| crystal | space group | system | functional | remark | result | measured |
|---|---|---|---|---|---|---|
| CoCu2Ni | Pmm2, #25 | - | MACE-MPA-0 (machine-learned potential) | - | volume per atom 11.4 Å^3/atom | - |
| ordered CdS0.5Se0.5 | P-6m2, #187 | ε_biax = +2.4% in the (0001) plane, all other strains zero | mBJ | - | calculated minimum direct band gap 1.292 eV | - |
| Se10Ta3V | Pm, #6 | - | LDA | - | ρ_calc 6.266 g/cm^3; average nearest-neighbor distance 2.416 angstrom; unit cell dimension a 7.932 angstrom; unit-cell edge length b 4.972 angstrom; length of lattice vector c 9.825 angstrom; β (conventional cell) 108.9 deg | - |
| GeNiRuSi | Pm, #6 | ε_biax = -3% in the (001) plane, all other strains zero | PBE | doubtful | density of states within about 0.2 eV of the Fermi energy 0.280 states/eV per atom | - |
| LiCaCu4 | Cmmm | +1.5% biaxial strain in the (100) plane | AM05 | - | calculated Eg 0.00 eV | - |
| CGe2O6 | C2, #5 | shear strain of +3% between the [010] and [100] directions | PBEsol | - | me* 0.52 m_0 | - |
| MoN3Zr2 | P-3m1, #164 | under biaxial strain of +2% in the (0001) plane | PBEsol | - | density of states within about 0.2 eV of the Fermi energy 0.562 states/eV per atom; energy difference ΔE with respect to the unstrained lattice 8.786 meV/atom; average in-plane normal stress (+ tensile, − compressive) 6.519 GPa | - |
| TaMoN2 | P-3m1 | - | r2SCAN | - | volume per atom 10.4 Å^3/atom | - |
| NiPtScSi2 | I4mm, #107 | - | MACE-MPA-0 (machine-learned potential) | - | softest optical mode frequency at q = 0 (negative if unstable) 113.3 cm^-1 | - |
| ordered Si0.5Sn0.5 | Cm, #8 | uniaxial [010] strain of +1.5% | LDA | - | volume per atom 26.4 Å^3/atom | - |
| beta-magnesium chloride | - | - | PBE+rVV10L | - | volume per atom 23.0 Å^3/atom | volume 22.68 Å³/atom (diffraction) |
| CaCs2O12V4 | P4/mmm, #123 | - | PBE+U | doubtful | me* 2.82 m_0 | - |